| Compound | Space group | Case | Theory | Result | expt. |
|---|---|---|---|---|---|
| hexagonal ILiO3 | No. 173 | biaxial ε∥ = +1.6%, (0001) plane | DFT-r2SCAN | V/N 13.7 Å³/atom | unstrained ILiO3 (P63): volume = 13.44 Å³/atom (diffraction) |
| tetragonal NiPd2Sc3 | No. 123 | -2% axial strain in the [110] direction | MACE-MPA-0 (machine-learned potential) | total energy per atom referenced to zero strain 2.275 meV per atom; uniaxial tensile stress (negative in compression) -2.066 GPa | - |
| ilmenite-type ZnGeO3 | R-3 | +3% biaxial strain in the (11-20) plane | DFT-r2SCAN | mean nearest-neighbor separation 1.896 angstrom; shortest O–neighbor distance in the first coordination shell 1.854 angstrom; longest O–neighbour distance in the first coordination sphere 2.051 angstrom | - |
| Y3CdAl3Ge2 | P-62m | - | DFT-r2SCAN | D_calc 5.348 g/cm3; mean nearest-neighbor separation 2.804 angstrom; lattice constant a 7.131 angstrom; cell parameter along the c axis 4.268 angstrom; Cd-site bond length averaged over the 9 nearest neighbours 2.828 angstrom | - |